First-principles data

formula, space group, case, functional, mean atomic volume [Å³/atom], experiment
YSbO₂S, P3m1, -, r2SCAN+rVV10, 16.7, -
CaTa2O6, P4/mmm, -, r2SCAN+rVV10, 13.3, CaTa2O6 (Pnma): volume = 12.41 Å³/atom (diffraction)
Sr₃Ba₃S₂Se₄, C2, -, r2SCAN, 32.6, -
ordered In₀.₆Ga₀.₄As₀.₂P₀.₈, Imm2, -, PET-MAD-S 1.6 (machine-learned potential), 23.9, -
Li2O, Fm-3m, -3% biaxial strain in the (110) plane, WC, 7.9, unstrained Li2O (Fm-3m): volume = 8.26 Å³/atom (diffraction)
Cs3KAuCl3, P4/mmm, -, PBEsol, 40.0, -
CrB-type ScSi, Cmcm, -1% strain applied along the [010] axis, GAM, 16.6, -
ordered SrAgP₀.₅As₀.₅, P6̄m2, -, r2SCAN0, 24.0, -
CaPb2SnTe4, P4/mmm, -2.4% biaxial strain in the (001) plane, r2SCAN, 32.4, -
PbSn₂Si, I4̄2d, -, r2SCAN, 32.3, -
stishovite (SiO₂), P4₂/mnm, -, vdW-DF3-opt1, 7.9, volume = 7.75 Å³/atom (diffraction)
ScAlN2, P-4m2, -1% biaxial strain in the (001) plane, PBEsol, 12.2, -
ordered Cu₅Sn₀.₅Ge₀.₅, C2/m, -, r2SCAN+SOC, 12.6, -
Cu3Au-type Pt₃Mn, -, "biaxial ε_∥ = -1.6%, (110) plane", r2SCAN, 14.7, unstrained Pt3Mn (Pm-3m): volume = 14.80 Å³/atom (diffraction)
Sn₂ZrS₃Se₃, P3m1, -, rVV10, 25.1, -
Zn5Se4Te, I-4m2, +2% biaxial strain in the (100) plane, PET-OMAD-S+D3(BJ) (machine-learned potential), 23.3, -
CdSr₂B₂O₆, C2/m, -, r2SCAN, 12.4, -
Be8SeO7, P3m1, -, r2SCAN, 8.0, -
ordered Ga₀.₅Al₀.₅Te₀.₁₂₅Se₀.₈₇₅, P3m1, +2% strain applied along the [112̄0] axis, r2SCAN+D3(BJ)-ATM, 25.9, -
AgPd₃, R3̄m, -, r2SCAN+SOC, 15.4, -
2H-NbS₂, -, "biaxial ε_∥ = +1.2%, (0001) plane", r2SCAN+D3(BJ), 19.5, -
TiRuFeGe, F-43m, +1.5% uniaxial strain along [001], HISS, 12.7, -
BaLiOH, P4/nmm, -, SevenNet-l3i5 (machine-learned potential), 15.2, -
c-BAs, -, -, PET-MAD-S 1.6 (machine-learned potential), 13.7, volume = 13.63 Å³/atom (diffraction)